Computed values

[r²SCAN+U] SrMg24Zn3Ni4O32 (I4/mmm): volume = 10 Å³/atom
[DFT (PBEsol)] CaMg7Hg8O16 (C2/m): volume = 14 Å³/atom
[DFT (r2SCAN)] LiMgPdSb (F-43m): volume = 18 Å³/atom
[r²SCAN+rVV10] InTaO3 (R-3): volume = 17 Å³/atom
[DFT (r2SCAN)] V6NiSi (Pm-3): volume = 13 Å³/atom
[DFT (r2SCAN)] Ti7Ta8WC16 (P-1): volume = 11 Å³/atom
[DFT (r2SCAN)] NbZn3Ga3 (R-3m): volume = 17 Å³/atom
[r²SCAN+rVV10] Ba2SbH (R-3m): volume = 33 Å³/atom
[DFT (r2SCAN)] Mn2Ge (P63/mmc): volume = 15 Å³/atom
[r²SCANh] SrHg16Cd15O32 (C2/m): volume = 16 Å³/atom
[DFT (r2SCAN)] RuSe2 (Pnnm): volume = 18 Å³/atom; vs experiment: RuSe2 (Pa-3): volume 17.41 Å³/atom (diffraction)
[HSE06+D3] AgIn3As2Te2 (C2): volume = 30 Å³/atom